With DFT (r2SCAN), we obtain for Y2AsS (Pnma) a shear modulus G of 49 GPa and an E of 123 GPa. With r2SCAN+rVV10, we obtain for ordered ZnTe0.5Se0.5 (P-4m2) a shear modulus G of 27 GPa and an E of 70 GPa. With r2SCAN+D4, we obtain for GeAs4Te7 (P-3m1) a shear modulus G of 25 GPa and an E of 60 GPa. Calculations on PtNb8Ta7C16 (P-1) with DFT (r2SCAN) yield a shear modulus G of 191 GPa and an E of 475 GPa. With r2SCAN+rVV10, we obtain for ordered HgSe0.5S0.5 (P3121) a shear modulus G of 14 GPa and an E of 35 GPa. With DFT (r2SCAN), we obtain for Hf3MnRu4 (P4/mmm) a shear modulus G of 95 GPa and an E of 246 GPa. With DFT (r2SCAN), we obtain for KCuTe (P63/mmc) a shear modulus G of 21 GPa and an E of 52 GPa. Calculations on MoAlB MAB phase (Cmcm) with DFT (r2SCAN) yield a shear modulus G of 155 GPa and an E of 378 GPa. When it is measured, the shear modulus is 151.2 GPa (layered orthorhombic MoAlB, ceramic, 300 K, resonant ultrasound spectroscopy) and the Young's modulus is 372.9 GPa (layered orthorhombic MoAlB, ceramic, 300 K, resonant ultrasound spectroscopy). Calculations on BaGe7N10 (Pc) with DFT (r2SCAN) yield a shear modulus G of 72 GPa and an E of 182 GPa. Calculations on SnSc2P (R-3m) with DFT (r2SCAN) yield a shear modulus G of 43 GPa and an E of 110 GPa. With DFT (r2SCAN), we obtain for RuCo8Ge8Te7 (P1) a shear modulus G of 76 GPa and an E of 186 GPa. Calculations on InZr4Ge7 (Pmm2) with DFT (r2SCAN) yield a shear modulus G of 69 GPa and an E of 169 GPa. Calculations on L12 Ni3Ge with DFT (r2SCAN) yield a shear modulus G of 99 GPa and an E of 256 GPa. Calculations on Os2ThSiC (Cmcm) with DFT (r2SCAN) yield a shear modulus G of 93 GPa and an E of 245 GPa. Calculations on Nb2B3 (Cmcm) with DFT (r2SCAN) yield a shear modulus G of 222 GPa and an E of 529 GPa. Calculations on Ga4Co5Mn (R-3m) with DFT (r2SCAN) yield a shear modulus G of 71 GPa and an E of 189 GPa.